Cd6S5Se (space group P3m1) | GGA-PBEsol (remark: without LO-TO splitting) | highest-frequency Γ mode without LO–TO splitting 294 cm^-1
CuTa (space group P-6m2, no. 187) | EAM (force field) (remark: without LO-TO splitting) | highest-frequency Γ mode without LO–TO splitting 238 cm^-1
Bi₂GeTe₄, 2D sheet | GGA-PBEsol (remark: without LO-TO splitting) | highest-frequency Γ mode without LO–TO splitting 159 cm^-1
AgF₃Rb (space group Pm-3m, no. 221), +1% axial strain along [111] at fixed cross-section | SevenNet-0 (machine-learned potential) (remark: without LO-TO splitting) | highest-frequency Γ mode without LO–TO splitting 320 cm^-1; vs observed: unstrained AgF3Rb (tetragonal distorted perovskite, I4/mcm): highest zone-centre phonon = 477 cm⁻¹ (powder, 300 K, Raman)
ordered InSe₀.₂₅S₀.₇₅ (space group P1, no. 1) | PBE+D3(BJ) (remark: without LO-TO splitting) | highest-frequency Γ mode without LO–TO splitting 286 cm^-1
ordered Sn₀.₁₂₅Si₀.₃₇₅Ge₀.₅ (space group P-43m, no. 215) | LDA (remark: without LO-TO splitting) | highest-frequency Γ mode without LO–TO splitting 394 cm^-1
BiNaO₆Zr₂ (space group P4mm, no. 99) | GGA-PBE (remark: without LO-TO splitting) | highest-frequency Γ mode without LO–TO splitting 758 cm^-1
AgCl₂Cu (space group P3m1, no. 156), at 4 GPa | PBE+D4 (remark: doubtful: it relaxed to a cell whose proportions differ from the given one's by over 8%; without LO-TO splitting) | highest-frequency Γ mode without LO–TO splitting 333 cm^-1
Zn8S2Se3Te3 (space group Pm) | PET-MAD-S 1.6 (machine-learned potential) (remark: without LO-TO splitting) | highest-frequency Γ mode without LO–TO splitting 296 cm^-1
alpha-lithium oxide, (001) biaxial strain, ε∥ = +3.6%, ε⊥ = 0 | rigid-ion Morse (force field) (remark: without LO-TO splitting) | highest-frequency Γ mode without LO–TO splitting 449 cm^-1; vs observed: unstrained Li2O (antifluorite, Fm-3m): highest zone-centre phonon = 520 cm⁻¹ (powder, Raman spectroscopy)
LaAg (space group Pm-3m) | CHGNet 0.3.0 (machine-learned potential) (remark: without LO-TO splitting) | highest-frequency Γ mode without LO–TO splitting 69 cm^-1
ordered AlP₀.₅As₀.₅ (space group R3m, no. 160) | LDA (remark: without LO-TO splitting) | highest-frequency Γ mode without LO–TO splitting 427 cm^-1
GeO₄Ti (space group F-43m, no. 216) | GGA-PBEsol (remark: without LO-TO splitting) | highest-frequency Γ mode without LO–TO splitting 1018 cm^-1
Al₃AsP₂ (space group Imm2, no. 44), uniaxially strained by -1% along [001] | GGA-PBEsol (remark: without LO-TO splitting) | highest-frequency Γ mode without LO–TO splitting 433 cm^-1
ST12 germanium, uniaxially strained by -1.2% along [110] | GFN1-xTB (tight binding) (remark: without LO-TO splitting) | highest-frequency Γ mode without LO–TO splitting 218 cm^-1; vs observed: unstrained Ge (diamond, Fd-3m): highest zone-centre phonon = 300.7 cm⁻¹ (single crystal, 298 K, Raman scattering)
CNNbTa (space group P3m1, no. 156), -3.6% isotropic strain within the (10-10) plane | r²SCAN (remark: without LO-TO splitting) | highest-frequency Γ mode without LO–TO splitting 692 cm^-1
ordered In₀.₄Ga₀.₆Sb (space group R3m, no. 160) | SevenNet-l3i5 (machine-learned potential) (remark: without LO-TO splitting) | highest-frequency Γ mode without LO–TO splitting 175 cm^-1
ordered InP₀.₂₅As₀.₅Sb₀.₂₅ (space group Pmm2, no. 25) | PET-OMat-S (machine-learned potential) (remark: without LO-TO splitting) | highest-frequency Γ mode without LO–TO splitting 285 cm^-1
ordered Sn₀.₅Ge₀.₂₅Si₀.₂₅ (space group P-4m2, no. 115), (001) biaxial strain, ε∥ = -1.5%, ε⊥ = 0 | GGA-PBEsol (remark: doubtful: the k-mesh, or the interpolation on it, may be too coarse; without LO-TO splitting) | highest-frequency Γ mode without LO–TO splitting 346 cm^-1
Cu₂O (copper(I) oxide) (space group Pn-3m, no. 224), uniaxially strained by +2% along [111] | PET-OMat-S (machine-learned potential) (remark: without LO-TO splitting) | highest-frequency Γ mode without LO–TO splitting 640 cm^-1; vs observed: unstrained Cu2O (cuprite, Pn-3m): highest zone-centre phonon = 605 cm⁻¹ (single crystal, infrared reflectance with Kramers-Kronig transformation)
ReTa (space group Cmmm, no. 65), uniaxially strained by -0.5% along [010] | LDA (remark: without LO-TO splitting) | highest-frequency Γ mode without LO–TO splitting 212 cm^-1
AsB₂N (space group P-4m2, no. 115), +0.5% isotropic strain within the (110) plane | GGA-PBEsol (remark: without LO-TO splitting) | highest-frequency Γ mode without LO–TO splitting 831 cm^-1
ordered Sn₀.₅Si₀.₅O₂ (space group Cmmm, no. 65), +2.4% isotropic strain within the (010) plane | GGA-PBEsol (remark: without LO-TO splitting) | highest-frequency Γ mode without LO–TO splitting 790 cm^-1
CuAlSb4O12 (space group P2/m) | SevenNet-l3i5 (machine-learned potential) (remark: without LO-TO splitting) | highest-frequency Γ mode without LO–TO splitting 625 cm^-1